Compound, Symmetry, Case, observed, Functional, Remark, ω_max(Γ) [1/cm]
CSi3, P-4m2, "+3.6% biaxial strain in (001), no Poisson relaxation", -, LDA, without LO-TO splitting, 590
ordered CuIn0.5Ga0.5O2, P-3m1, -, -, PBE, without LO-TO splitting, 692
CoPt, Pm-3m, -, -, PET-OMat-S (machine-learned potential), without LO-TO splitting, 187
rutile germania, P42/mnm, strained +4.5% in shear between [100] and [001], "unstrained GeO2 (rutile, P42/mnm): highest zone-centre phonon 870 cm⁻¹ (B2g Raman)", PBEsol, without LO-TO splitting, 820
fluorite-type cobalt disilicide, -, "+2% biaxial strain in (001), no Poisson relaxation", -, PW91, without LO-TO splitting, 312
2H-copper gallium oxide, P63/mmc, (0001) plane strained biaxially by +1%, "unstrained CuGaO2 (rhombohedral delafossite, R-3m): highest zone-centre phonon 729 cm⁻¹ (Raman spectroscopy)", r2SCAN, without LO-TO splitting, 762
cubic BTO, Pm-3m, uniaxial [110] strain of -0.5%, "unstrained BaTiO3 (P4mm): highest zone-centre phonon 515 cm⁻¹ (single crystal, Raman)", PBEsol, without LO-TO splitting, 472
Ti3PtGe4, Pm, -, -, PET-OMAD-S (machine-learned potential), without LO-TO splitting, 309
Hg7S4Se3, R3m, -, -, Stillinger-Weber (force field), without LO-TO splitting, 343
RuW, P-6m2, -, -, PBEsol, without LO-TO splitting, 168
LT-GePtTi, -, -, -, PET-MAD-S 1.6 (machine-learned potential), without LO-TO splitting, 249
Ni2O5Sr3, Immm, -, -, rigid-ion Morse (force field), doubtful: it relaxed to a cell whose proportions differ from the given one's by over 8%; without LO-TO splitting, 587